DFT results

orthorhombic Fe3B was studied in r2SCAN, where its largest atomic moment equals 2.67 μB, its magnetisation equals 2.10 T, its size of the spin polarisation at Fermi level equals 22 % and its lead of parallel spins over the best other order equals 220 meV per magnetic atom. Measurements on Fe3B (phase not stated) find a saturation magnetisation of 1.608 T.
Within r2SCAN+rVV10, Al(NO3)2F in Pmn21, #31 is found to have a volume of 12 Å³ per atom.
The (133) surface of Hf2Si in Fddd was studied in r2SCAN, where its surface energy equals 2.3 J/m².
Fe4Mo2O9 in P-1 was studied in r2SCAN+U, where its bulk modulus equals 208 GPa.
MgCN2 in I-42d was studied in HSE06, where its calculated band gap equals 5.5 eV.
La2SbO5 in P-1 was studied in r2SCAN+rVV10, where its volume equals 16 Å³ per atom.
the Co3Si5(10-14) surface in R-3m, #166 (no spin) was studied in r2SCAN, where its work function equals 4.9 eV.
Ta3Ni2Ga in P4/mmm, #123 was studied in r2SCAN, where its net moment equals 0.0 μB per atom.
the Pt3Ge2(2 1 0) surface in Pnma, #62 was studied in r2SCAN, where its work function equals 5.0 eV.
Ni2Pd16B3 in C2/m was studied in r2SCAN (remark: the magnetic order is undecided), where its net moment equals 0.1 μB per atom.
Within r2SCAN, Gd2MoO5 in C2/m, #12 (remark: the magnetic order is undecided) is found to have a net moment of 0.8 μB per atom.
the LiBa2BrO6(1 1 1) surface in Fm-3m, #225 was studied in r2SCAN, where its ionization potential equals 4.6 eV.
Within LDA, LaYCo2Ni6B2 in P6/mmm (compare: mixture) is found to have a calculated band gap in LDA of 0.00 eV.
Within r2SCAN, Fe4AlGeO8 in P21 is found to have a largest atomic moment of 3.62 μB, a magnetisation of 1.38 T and a lead of parallel spins over the best other order of 9.6 meV per magnetic atom.
Within r2SCAN, SrNbWTe5 in P21/m, #11 is found to have a net moment of 0.0 μB per atom.
Ni5SnO4(BO3)2 in P21/c, #14 was studied in r2SCAN+U, where its volume equals 10 Å³ per atom. Experimentally, Ni5SnO4(BO3)2 (Pnma) has a volume of 9.66 Å³/atom (diffraction).
Hg3Se2 in R-3m, #166 was studied in r2SCAN+rVV10, where its volume equals 26 Å³ per atom.
Within r2SCAN+rVV10, Sm2NiGeRu2O12 in P312, #149 is found to have a bulk modulus of 173 GPa.
Within r2SCAN, Ti6IrCu in F4132, #210 (remark: the magnetic order is undecided) is found to have a net moment of 0.0 μB per atom.
FeOs4Al3 in P4/mmm was studied in r2SCAN, where its density equals 13.98 g/cm³, its energy above competing phases equals 42 meV/atom, its cohesive energy equals 6.30 eV/atom and its states at Fermi level equals 0.53 per eV per atom.
CrRuAl3 in P3m1 was studied in r2SCAN, where its density equals 4.78 g/cm³, its energy above competing phases equals 253 meV/atom, its cohesive energy equals 4.41 eV/atom and its states at Fermi level equals 0.43 per eV per atom.
Within r2SCAN, TcMn4Os5 in P4/mmm, #123 is found to have a bulk modulus of 247 GPa.
C14H6N6Se in P-1, #2 was studied in HSE06, where its calculated least direct gap equals 1.14 eV.
BiFe3O6 in C2/c, #15 was studied in r2SCAN+U+rVV10, where its energy of formation equals -1.6 eV per atom.
ZrSn2O6 in Pca21, #29 was studied in r2SCAN+rVV10, where its net moment equals 0.0 μB per atom.
ZrV2O5 in C2/c was studied in r2SCAN+U, where its energy of formation equals -2.9 eV per atom.
Within r2SCAN, ClF5 in Pnma, #62 is found to have a shear modulus of 2 GPa and a Young's modulus of 6 GPa.
MgHfO3 in Pc, #7 was studied in r2SCAN, where its net moment equals 0.0 μB per atom.
Within r2SCAN, CoPtBe2 in Fm-3m, #225 is found to have a net moment of 0.0 μB per atom.
Within r2SCAN+rVV10, KPbP in P3m1, #156 (no spin) is found to have a density of 4.98 g/cm³ and a cohesive energy of 2.91 eV/atom.
NbMnAuSnSi in Pm, #6 was studied in r2SCAN, where its net moment equals 0.0 μB per atom.
Ti2VO5 in Cc, #9 (transition: Néel) was studied in HSE06 fit to orders, Monte Carlo, where its Néel temperature by the fit to orders in HSE06 equals 68 K.